Simulation summary

trigonal BaSi2 (P-3m1), at 2 GPa by PBEsol → average volume per atom 24 Å³/atom; vs measured: BaSi2 (P-3m1) at ambient pressure: volume = 25.20 Å³/atom (diffraction)
double perovskite cesium sodium yttrium chloride, on the lattice of Cs2NaLaCl6 by HSE06 → computed smallest direct gap 6.633 eV
NaTlF4 (R-3m) by HSE06@PBE → computed smallest direct gap 5.459 eV
TiHfCN (P4/mmm), +0.5% biaxial strain in the (001) plane by PBE → lattice parameter along the a axis 3.153 Å, unit cell dimension c 4.494 Å, theoretical density 9.378 g/cm^3, average nearest-neighbor distance ⟨dNN⟩ 2.230 Å, shortest Ti–neighbor distance in the first coordination shell 2.230 Å, maximum first-shell Ti–neighbour separation r_max 2.247 Å
TaVCN (P3m1) by PET-OMat-S (machine-learned potential) → G_VRH 185.1 GPa, E_VRH 464.0 GPa, elastic stiffness c11 572.1 GPa, elastic stiffness c12 178.9 GPa, elastic stiffness c13 150.1 GPa, elastic stiffness c33 734.1 GPa
Mg2CdZnO4 (Pm) by PBE → shortest Zn–neighbor distance in the first coordination shell 1.988 Å, maximum first-shell Zn–neighbour separation r_max 2.047 Å
Nb4CN3 (Cm) by SCAN (remark: doubtful: it includes the strain energy of another functional's geometry) → configurational energy (Cmm2 ordering taken as zero) -1.591 meV per atom
galena (PbS) (Fm-3m) by CHGNet 0.3.0 (machine-learned potential) → average volume per atom 27 Å³/atom; vs measured: volume = 26.15 Å³/atom (diffraction)
Mg4HfSiO8 (C2/m) by PBE → B0 146 GPa
Pb3SnTi2O9 (P4mm) by r²SCAN (remark: doubtful: it relaxed to a cell whose proportions differ from the given one's by over 8%) → CBM effective mass 0.59 mₑ
B2 ScAg (Pm-3m) by PBEsol → E_f -0.3 eV/atom; vs measured: formation enthalpy = -52.5 kJ/mol
Ni3TeO6 (R3) by SCAN (remark: doubtful: it includes the strain energy of another functional's geometry) → E_f -1.3 eV/atom; vs measured: formation enthalpy = -1265 kJ/mol (powder, 298 K, transpiration vapour pressure)